Simulation summary

We ran LAK on Mg3Cd2O5 (I4/mmm) (+2.4% (100) biaxial strain) (remark: doubtful) and found that its mh* (harmonic average over directions) is 0.708 m_e.
We ran r2SCAN meta-GGA on Ta6AlGeC4 (P-6m2) and found that its near-Fermi-level density of states (DOS, window half-width ≈ 0.4 eV) is 0.303 states/eV per atom.
When NaMnF4 (P2_1/c) is calculated with DFT (PBE), the atomic volume is 13.6 Å3/atom. As measured, it has a volume of 12.78 Å³/atom (diffraction).
When Hf2SSe2Te (P3m1) (at a pressure of 1 GPa) is calculated with r2SCAN+rVV10, the near-Fermi-level density of states (DOS, window half-width ≈ 0.2 eV) is 0.171 states/eV per atom.
We ran DFT (PBEsol) on TaWC2 (P4/mmm) (+1.5% biaxial strain in the (001) plane) and found that its out-of-plane strain ε⊥ for the (001) orientation is -0.495 %.
We ran PBE+D3(BJ) on InGaAlSb3 (Cm) (ordering with Cm symmetry, 57% of pairs unlike) (remark: doubtful: it includes the strain energy of another functional's geometry) and found that its formation energy from the elements is -0.09 eV per atom.
We ran DFT (PBE) on W2AlNi (Pmm2) (at 8 GPa) and found that its D(EF) is 0.971 states/eV per atom and its mean Fermi velocity ⟨vF⟩ is 2.650 10⁵ m/s.
When rhombohedral LaAlO3 (R-3c) (+1.5% uniaxial strain parallel to [11-20]) is calculated with DFT (PBE), the theoretical energy gap is 3.78 eV. In experiments on unstrained LaAlO3 (R-3c), the band gap is 5.6 eV (single crystal, optical measurement).
When a sheet of In4Te2SeS is calculated with r2SCAN meta-GGA (remark: doubtful), the electron affinity is 4.28 eV.
When orthorhombic RbH2PO4 (Fdd2) is calculated with PBE+D3(BJ), the theoretical energy gap is 5.18 eV.
When EuCo4Sn6 (I-42m) is calculated with PBE+U, the atomic volume is 19.7 Å3/atom.
We ran PBE0@PBE on a 2D sheet of Hf2Se3S (uniaxial strain εxx = -0.8%, x ∥ shortest lattice vector) and found that its theoretical energy gap is 1.90 eV.
We ran DFT-LDA on RuCu (C2/m) (remark: doubtful: it includes the strain energy of another functional's geometry) and found that its formation energy from the elements is 0.27 eV per atom.
We ran RPBE on Nb3Cr2N5 (C2/m) (remark: doubtful: it includes the strain energy of another functional's geometry) and found that its formation energy from the elements is -0.82 eV per atom.
We ran SevenNet-l3i5 (machine-learned potential) on PbNbO3 (Pm-3m) (remark: without LO-TO splitting) and found that its highest Γ-point phonon frequency is 471 cm-1.
We ran WC on NbMoV2Se8 (Pmmm) (remark: doubtful) and found that its magnetic moment per atom is 0.10 μ_B/atom.
When Au7Cu (C2/m) (+3% (100) biaxial strain) is calculated with DFT (PBEsol) (remark: doubtful), the strain-induced change in total energy is 14.52 meV per atom.
When SrMgMnF6 (P-31c) is calculated with r2SCAN meta-GGA, the magnetic moment per atom is 0.56 μ_B/atom.
When PbCd2SeTe2 (Imm2) (at a pressure of 6 GPa) is calculated with SevenNet-0 (machine-learned potential) (remark: doubtful: it relaxed to a cell whose proportions differ from the given one's by over 8%), the atomic volume is 32.5 Å3/atom.
We ran MACE-MPA-0 (machine-learned potential) on Sr2RuGeO6 (I4/m) and found that its lowest optical-branch frequency at the BZ center (negative for an imaginary mode) is 27.56 cm-1.
When SnMoS4 (P-6m2) is calculated with DFT-LDA, the formation energy from the elements is -0.56 eV per atom.
We ran DFT (PBE) on BaPbHf2O6 (P4/mmm) and found that its a-axis length is 4.174 Å, its cell length c is 8.343 Å, its density ρ is 9.112 g/cm^3 and its mean nearest-neighbour distance is 2.255 Å.
We ran DFT (PBEsol) on Fe5Pt2Ni3 (P2/m) (at a pressure of 4 GPa) and found that its near-Fermi-level density of states (DOS, window half-width ≈ 0.2 eV) is 0.653 states/eV per atom, its spin polarisation in the vicinity of the Fermi level is -34.53 % and its maximum atom-resolved spin moment is 2.637 μB.
When Sn3SiO8 (Cmmm) is calculated with PBE+D3(BJ), the atomic volume is 11.3 Å3/atom.
When InGaAl2Se6 (R3) is calculated with DFT (PBE), the atomic volume is 22.7 Å3/atom.
We ran DFT (PBE) on Cd4SSe2Te (P3m1) and found that its formation energy from the elements is -0.57 eV per atom.
When NaAgF2 (P4/mmm) is calculated with HSE06@PBE, the theoretical smallest direct gap is 4.053 eV.
We ran DFT (PBE) on MgSiN2 (R3m) (+3% (0001) biaxial strain) (remark: doubtful) and found that its ε(0) is 10.8. In the lab, unstrained MgSiN2 (Pna21) shows a static permittivity of 10 (powder).
We ran DFT (PBE) on BaS (P63/mmc) (+2.4% uniaxial strain along [1-100]) (remark: without LO-TO splitting) and found that its highest Γ-point phonon frequency is 233 cm-1. Experiment gives unstrained BaS (Fm-3m) a highest zone-centre phonon of 150 cm⁻¹ (infrared reflection TO mode).
We ran r2SCAN meta-GGA on YAlIn2N4 (Pmm2) (lattice fixed to that of YSc2AlN4) and found that its mean nearest-neighbour distance is 2.192 Å and its mean bond length between the In site and its 6 nearest neighbours is 2.304 Å.
When orthorhombic perovskite BaTiO3 (+0.75% uniaxial strain parallel to [001]) is calculated with r2SCAN meta-GGA, the theoretical energy gap is 2.72 eV. As measured, BaTiO3 (P4mm) has a band gap of 3.3 eV (n-type).
We ran DFT (PBE) on Sr4ScNbS8 (C2/m) and found that its atomic volume is 25.5 Å3/atom.